DFT results

Formula & Symmetry & Case & Method & Remark & Result & lab value \\
\hline
BAl$_{6}$P$_{2}$As$_{5}$ & Imm2, #44 & +1% biaxial strain parallel to (001) & HSE06 & - & calculated smallest direct gap 1.421 eV & - \\
scandium tungsten oxide (Sc$_{6}$WO$_{12}$) & R$\bar{3}$, #148 & -2% [1$\bar{1}$00] uniaxial strain & SCAN0 & - & calculated smallest direct gap 5.857 eV & - \\
MgSc2S4 & R-3m & +5.4% shear strain between [11-20] and [1-100] & LDA & - & calculated smallest direct gap 2.045 eV & unstrained MgSc2S4 (Fd-3m): band gap 3.0 eV (powder, 300 K, optical) \\
Mg2V2O7 & P-1 & +1% uniaxial strain along [010], other dimensions held & LDA & - & calculated smallest direct gap 2.964 eV & - \\
Cs2PtI6 & Fm-3m & +1.5% biaxial strain in the (111) plane & PBEsol & - & calculated smallest direct gap 0.461 eV & unstrained Cs2PtI6 (Fm-3m): band gap 1.3 eV (powder, experimental gap) \\
Be$_{2}$Cd$_{2}$Se$_{3}$Te & C2, #5 & - & PBEsol & - & calculated smallest direct gap 1.524 eV & - \\
Ga$_{8}$P$_{7}$Sb & I$\bar{4}$2m, #121 & - & HSE06 & - & calculated smallest direct gap 1.925 eV & - \\
γ-TeO$_{2}$ & P2$_{1}$2$_{1}$2$_{1}$, #19 & +2% [001] uniaxial strain & DSH+SOC & - & calculated smallest direct gap 5.503 eV; median optical excitation energy 8.946 eV & unstrained TeO2 (alpha-TeO2 (paratellurite), P41212): smallest direct gap 3.79 eV (powder, diffuse reflectance spectroscopy) \\
magnesium cadmium tin oxide (Mg$_{3}$CdSn$_{2}$O$_{6}$) & P4mm, #99 & - & rev-vdW-DF2 & doubtful: the gap is so narrow that the bands may be crossed or inverted & calculated smallest direct gap 1.148 eV & - \\
C40 CrSi$_{2}$ & - & +1.5% biaxial strain parallel to (0001) & MVS & - & calculated smallest direct gap 0.449 eV & unstrained CrSi2 (P6222): smallest direct gap 0.67 eV (optical absorption) \\
PdB$_{2}$F$_{8}$ & C2/m, #12 & - & HSE12s & doubtful: a missing or small moment may come from starting with too little spin, or none & calculated smallest direct gap 3.344 eV & - \\
C$_{13}$H$_{10}$N$_{4}$O$_{5}$ & C2, #5 & at p = 2 GPa & LDA & - & calculated smallest direct gap 1.728 eV & - \\
orthorhombic TiAg2BeTe4 & Ama2, No. 40 & - & HSE06 & - & calculated smallest direct gap 1.174 eV & - \\
Ba$_{4}$Al$_{6}$O$_{12}$Se & I$\bar{4}$3m, #217 & - & DD-r2SCANH & - & calculated smallest direct gap 5.261 eV & - \\
cadmium mercury zinc selenide (CdHg$_{3}$Zn$_{4}$Se$_{8}$) & P3m1, #156 & - & CAM-B3LYP+SOC & - & calculated smallest direct gap 2.872 eV & - \\
CO2-III & Cmce & - & r2SCAN+D3(BJ) & - & calculated smallest direct gap 7.818 eV & - \\